WCrCN (I-4m2) by PBE -> density of states within about 0.2 eV of the Fermi energy 0.626 states/eV per atom, spin polarisation of the electronic states near the Fermi level 18.61 %, largest local spin magnetic moment μ_spin 1.970 μB
cristobalite-type BPO4 by PET-OMat-S (machine-learned potential) -> cell volume per atom 11.0 Å^3/atom; vs observed: volume 10.38 Å³/atom (diffraction)
LaPrCl6 (P-6), +2.4% biaxial strain in the (0001) plane by PBEsol -> out-of-plane strain ε_⊥ for the (0001) orientation -1.972 %
γ-TiAl (P4/mmm) by WC -> density of states within about 0.2 eV of the Fermi energy 0.902 states/eV per atom, mean Fermi speed 3.682 10⁵ m/s